GGA-PBEsol gives K₄Na₂PBi (P6̄m2) a bulk modulus K of 16 GPa.
rev-vdW-DF2 predicts that AuAl (P2₁/m) has a density of states N(E) averaged over approximately EF ± 0.2 eV of 0.236 states/eV per atom.
DSH gives MgCd₂HgTe₄ (P3m1) (ordering with P3m1 symmetry, 40% of pairs unlike) a theoretical energy gap of 1.20 eV.
TASK predicts that InGaSe₂ (P3m1) has an orientationally averaged effective hole mass (harmonic average) of 0.401 m0.
rSCAN gives Hf₆CoGa₂ (P6̄2m) (pressurized to 4 GPa) a density of states N(E) averaged over approximately EF ± 0.2 eV of 0.993 states/eV per atom.
GGA-PBEsol predicts that FeSi5 (I4/mcm) has a bulk modulus K of 147 GPa.
HSE06+BSE predicts that LiNbO3-type ZnTiO3 (R3c) (+1.2% uniaxial strain along [0001]) has a lowest direct exciton binding energy of 0.486 eV, an energy of the first bright exciton of 4.215 eV and a refractive index at λ = 589 nm from the Bethe–Salpeter equation of 2.429.
DFT-LDA predicts that IrPt₅ (C2/m) has a density of states N(E) averaged over approximately EF ± 0.2 eV of 1.605 states/eV per atom.
r²SCAN gives MnPt₇ (Cmmm) (remark: doubtful: it includes the strain energy of another functional's geometry) a formation enthalpy of -0.26 eV/atom.
GGA-PBEsol gives InTlCl₆ (R3̄) a bulk modulus K of 25 GPa.
GGA-PBEsol predicts that TlRbLa₂O₄ (P6̄m2) (with the lattice vectors of CsRbLa₂O₄) has a nearest-neighbor distance averaged over all atoms of 2.593 Å and an average distance from the Tl site to its 6 nearest neighbors of 3.013 Å.
MACE-MPA-0 (machine-learned potential) predicts that CaZrPI (R3m) has a polycrystalline shear modulus in the Voigt-Reuss-Hill approximation of 25.00 GPa, an aggregate Young's modulus Y (VRH) of 62.80 GPa, a c11 of 79.97 GPa, a c12 of 16.40 GPa, a c13 of 29.28 GPa and a c33 of 76.67 GPa.
HSE gives chalcopyrite CdGeP₂ (I4̄2d) a theoretical energy gap of 1.72 eV. Measurements on it find a band gap of 1.72 eV (chalcopyrite, 300 K, direct, undoped).
GGA-PBEsol predicts that MgS (P3m1) has a mean atomic volume of 22.5 A^3/atom. As measured, MgS (Fm-3m) has a volume of 17.61 Å³/atom (diffraction).
PBEsol+DMFT predicts that CoPd5 (R32) (at 3 GPa) has a maximum long-time d-shell magnetic moment in the paramagnetic phase of 1.911 μB and a highest instantaneous on-site magnetic moment of the d electrons of 2.039 μB.
GW (G0W0 from PBE) predicts that Sc₂CuAgO₄ (P6̄m2) has a theoretical lowest direct bandgap of 3.250 eV.
PET-OMat-S (machine-learned potential) gives CuScSnSe4 (Imma) a bulk modulus K of 58 GPa.
rev-vdW-DF2 predicts that simple cubic P has a mean atomic volume of 14.6 A^3/atom. Experimentally, P (Cmce) has a volume of 19.03 Å³/atom (293 K, diffraction).
HSE gives UAgGa (P6₃/mmc) a density of states N(E) averaged over approximately EF ± 0.2 eV of 0.334 states/eV per atom, a DOS spin polarization near EF of 0.18 % and a highest spin moment of any atom of 2.585 μB.
r²SCAN predicts that Ta₄Nb₃W (P4/mmm) (+1.6% strain along [100], no Poisson relaxation) has a nearest-neighbor distance averaged over all atoms of 2.846 Å, a shortest W nearest-neighbour distance of 2.819 Å and a first-shell W bond distance (max.) of 2.819 Å.
PBEsol+D3(BJ) predicts that ZnInGaSe₃Te (P1) (ε_[100] = +1.2%, uniaxial) has a theoretical energy gap of 1.11 eV.
HSE gives TiNb₂Ge (Cmcm) a mean atomic volume of 16.5 A^3/atom.
MACE-MPA-0+D3(BJ) (machine-learned potential) gives CsNaZnS₂ (C2/c) (ε_[100] = +1.5%, uniaxial) a mean atomic volume of 25.9 A^3/atom.
PBE+U predicts that TmFeGe2O7 (C2/m) has a unit-cell edge length a of 10.79 Å, a unit-cell edge length b of 8.715 Å, a unit-cell parameter c of 6.637 Å and a conventional unit cell angle β of 116.4 °.
PET-OMat-S (machine-learned potential) gives inverse perovskite La₃InN (biaxial ε∥ = +3%, (001) plane) (remark: without LO-TO splitting) a maximum zone-center phonon frequency (no LO-TO splitting) of 311 cm^-1.
SevenNet-l3i5 (machine-learned potential) gives LiSbO₃ (R3̄c) a c44 of 101.2 GPa, a VRH Poisson's ratio of 0.244, a longitudinal wave speed cL in a polycrystal of 7.018 km/s, a transverse wave speed cT in a polycrystalline solid of 4.086 km/s and an elastic-constant Debye temperature TD of 610.5 K.
DFT-LDA predicts that Ir₄Cu (I4/m) has a density of states N(E) averaged over approximately EF ± 0.2 eV of 0.886 states/eV per atom.
GGA-PBEsol predicts that CsNa₂TaSe₃O (Cm) (pressurized to 1 GPa) has a theoretical energy gap of 2.58 eV.
WC predicts that Mo3Au5 (Pmm2) (on the lattice of Mo3Pd5) has a density of states N(E) averaged over approximately EF ± 0.2 eV of 0.578 states/eV per atom.
DFT-LDA gives Cu₃ZnAl₂ (Imma) (remark: doubtful: it includes the strain energy of another functional's geometry) an E − E(Immm) of 0.33 meV/atom.
HSE gives Y₂C₃N₆ (R3̄c) (biaxial ε∥ = +1.2%, (0001) plane) a mean atomic volume of 16.5 A^3/atom.
GGA-PBEsol predicts that Ni2CuIn2 (P-3m1) has a theoretical energy gap of 0.00 eV.